Calculated properties

La3Ga5ZrO14 (P321) by an estimate of Ce³⁺'s light (r²SCAN+U ΔSCF and a learned potential's force constants, scaled to measurement) => estimated Ce³⁺ 5d→4f emission energy 3.26 eV